Calculated properties

[DFT-r2SCAN] AcInNb2O7 (Amm2): average volume per atom = 15.6 Å³/atom
[r2SCAN+U] CrF6NaSc (Pc, No. 7): average volume per atom = 13.2 Å³/atom
[DFT-HSE06] LaTaO4 (I41/a): average volume per atom = 14.1 Å³/atom; vs experiment: LaTaO4 (Cmc21): volume = 13.72 Å³/atom (diffraction)
[DFT-PBE] AlMgPr (P-62m, No. 189): average volume per atom = 25.9 Å³/atom
[DFT-r2SCAN] BaHgIn (P63/mmc, No. 194): average volume per atom = 32.9 Å³/atom
[DFT-PBE] B6HfTa2 (P6/mmm, No. 191): average volume per atom = 9.4 Å³/atom
[DFT-PBE] CuF6Ga (P21/c, No. 14): average volume per atom = 12.3 Å³/atom
[DFT-r2SCAN] benitoite-type barium zirconium silicate: average volume per atom = 14.3 Å³/atom
[r2SCAN+rVV10] BaCaTe2 (I41/amd, No. 141): average volume per atom = 37.9 Å³/atom
[DFT-PBE] RhRu (P-6m2, No. 187): average volume per atom = 13.9 Å³/atom
[r2SCAN+rVV10] Cr2F3La2N3 (Pmc21, No. 26): average volume per atom = 12.5 Å³/atom
[DFT-PBEsol] CdF6K2Zn (Fm-3m, No. 225): average volume per atom = 15.0 Å³/atom
[DFT-r2SCAN] AgBiF4 (I41/amd): average volume per atom = 15.1 Å³/atom
[r2SCAN+U] O8Sc2V5 (P2, No. 3): average volume per atom = 10.8 Å³/atom
[DFT-HSE06] F6Pb2Zn (Imm2, No. 44): average volume per atom = 14.8 Å³/atom
[DFT-PBE] Ni3S8 (R-3): average volume per atom = 16.1 Å³/atom
[r2SCAN+rVV10] Br7H4O2P3 (P1, No. 1): average volume per atom = 23.7 Å³/atom
[DFT-r2SCAN] PRhY (P-62m, No. 189): average volume per atom = 17.1 Å³/atom
[r2SCAN+U] TiOF (P21/c): average volume per atom = 10.7 Å³/atom
[r2SCAN+U] lanthanum chromite (LaCrO3) (Im-3, No. 204): average volume per atom = 11.7 Å³/atom; vs experiment: LaCrO3 (Pnma): volume = 11.71 Å³/atom (298 K, diffraction)
[r2SCAN+U] cadmium ferrite (CdFe2O4) (R3m, No. 160): average volume per atom = 11.8 Å³/atom
[r2SCAN+U] LiMnCrF6 (P-31c): average volume per atom = 11.2 Å³/atom
[DFT-HSE06] In2Lu4O9 (C2/m, No. 12): average volume per atom = 12.8 Å³/atom
[DFT-r2SCAN] H3LuRh (P4/nmm, No. 129): average volume per atom = 9.4 Å³/atom